According to r2SCAN+SOC, the neutral point defect V(Zr) (site 2 of 5) in monoclinic Hf2Zr5C3N4 (Cm) (42-atom supercell) has a density of states within about 0.4 eV of the Fermi level of 0.221 states/eV per atom. According to GAM, monoclinic Tl2Pb2Se3 (C2/m) has a mean electron mass of 0.19 electron masses. At the r2SCAN level, trigonal ordered Ta0.5Nb0.5W2(11-20) (P-3m1) (9.0 Å thin film) shows a surface energy of 3.16 J/m². According to r2SCAN, the point defect Te(Sb) in orthorhombic Ga4NP2Sb (Pmm2) (sublattice concentration 1/4) has a density of states within about 0.4 eV of the Fermi level of 0.119 states/eV per atom. At the HSE06 level, monoclinic AlNbO4 (aluminum niobate) (P2/c) shows a shortest distance between two atoms of 1.883 Å. At the r2SCAN level, orthorhombic PdZn5(010) (Amm2) (4.2 Å thin film) shows a surface energy of 1.23 J/m². At the PBEsol level, rhombohedral Pd2AuSn4(10-11) (R-3m) (7.5 Å thin film) shows a work function of 4.30 eV. At the PET-OMAD-S (machine-learned potential) level, a neutral Ti vacancy (site 2 of 4) in Ti9InAl2 (P4/mmm) (24-atom cell, from the pure elements) shows a defect formation energy of 2.14 eV. According to r2SCAN, the neutral point defect V(Al) (next to 9 Al and 3 Ga) in rhombohedral Ag3Ga2Al6 (R-3m) (44-atom supercell) has a density of states within about 0.4 eV of the Fermi level of 0.317 states/eV per atom. At the r2SCAN level, tetragonal MgZrSb (P4/nmm) shows a volume of 23.3 Å³ per atom. At the HSE06 level, monoclinic Mg2GaAl2InO8 (Cm) shows a volume of 10.4 Å³ per atom. According to PBEsol, the neutral point defect Co(Pt) (site 1 of 5) in tetragonal VCoPt14 (P4/mmm) (32 atoms per supercell, pure elements as reference) has a defect formation energy of -0.06 eV. According to HLE17, the point defect Si(P) (site 2 of 2) in triclinic CsP2H3O6 (P-1) (sublattice concentration 1/4) has a net spin moment of the cell of 0.999 μB and a largest spin moment on one atom of 0.126 μB. According to PBEsol, monoclinic Sn2Ge3Se4Te(010) (Cm) (8.2 Å thin film) has a calculated smallest direct gap of 0.663 eV. According to r2SCAN+SOC, the point defect Ta(In) in β-W-type Nb3In (sublattice concentration 1/8) (remark: doubtful: it includes the strain energy of another functional's geometry) has a substitution energy of -0.53 eV. According to PBEsol+DMFT, the (100) surface of MnFeSi2 (P21) (4.4 Å film) has a calculated band gap of 0.00 eV. At the r2SCAN level, monoclinic ordered GaAs0.875Sb0.125 (Pm) shows a lattice constant a of 9.646 Å, a lattice constant b of 4.039 Å and a lattice constant c of 9.648 Å. According to optB88-vdW, rhombohedral Mn5Al8 (R3m) (remark: doubtful: it includes the strain energy of another functional's geometry) has an energy of formation of -0.22 eV per atom. Measurements on it find a formation enthalpy of -40.8 kcal/mol (298 K). According to mBEEF, tetragonal VRuNiGa (I-4m2) has a density of states within about 0.2 eV of the Fermi level of 0.418 states/eV per atom and a mean Fermi velocity of 1.898 10⁵ m/s. According to PBEsol, the (11-20) surface of Ba2SeTe (R-3m) (4.8 Å film) has an electron affinity of 1.86 eV. At the PBEsol level, tetragonal ErTiGe (P4/nmm) shows a net moment of 0.93 μB per atom. In experiments on ErTiGe (P4/nmm), the saturation moment per atom is 2.767 μB (polycrystal, in a saturating field, 2 K, magnetisation isotherm up to 7 T). At the HSE06 level, the neutral point defect V(Pb) (site 4 of 5) in orthorhombic Pb5CdS3Se3 (Pmm2) (24 atoms per supercell, pure elements as reference) (remark: doubtful: it includes the strain energy of another functional's geometry) shows a defect formation energy of 2.54 eV. At the MGGAC level, a neutral Au vacancy in Ti2MoAu (P4/mmm) (32-atom cell) shows a density of states within about 0.4 eV of the Fermi level of 0.827 states/eV per atom. At the r2SCAN+D3(BJ) level, the neutral point defect Al(i) in monoclinic AlSbSe4 (C2/m) (36 atoms per supercell, pure elements as reference) shows a defect formation energy of -2.67 eV. According to r2SCAN, a neutral Zn-on-Rh antisite in La2Rh3Zn (R-3m) (24-atom cell, from the pure elements) has a defect formation energy of 0.78 eV. At the HSE06 level, the (010) surface of Fe11Si (Cmmm) (5.9 Å film) shows a calculated band gap of 0.00 eV. At the HSE06 level, the point defect Br(Se) (site 3 of 5) in trigonal NbW3Se5Te3 (P3m1) (sublattice concentration 1/15) shows a density of states within about 0.4 eV of the Fermi level of 0.327 states/eV per atom. At the r2SCAN level, the (010) surface of BaCaC2O6 (P21/m) (10.4 Å film) shows a surface energy of 0.85 J/m². At the r2SCAN level, the point defect Co(Ti) in orthorhombic MgScTiS4 (Imma) (sublattice concentration 1/4) shows a lattice constant a of 7.364 Å, a lattice constant b of 7.489 Å, a lattice constant c of 10.48 Å, a mean distance from the doped site to its 6 nearest neighbours of 2.514 Å and a change in volume per atom of -0.722 %. At the r2SCAN+rVV10 level, a 2D sheet of orthorhombic HfNAt (Pmmn) (1 layer thick) shows an ionization potential of 5.27 eV. According to r2SCAN, the (10-11) surface of Ta7V6 (R-3m) (8.6 Å film) has a work function of 4.09 eV. According to LDA, tetragonal PuMn2Si2(100) (I4/mmm) (3.8 Å thin film) has a surface energy of 1.88 J/m².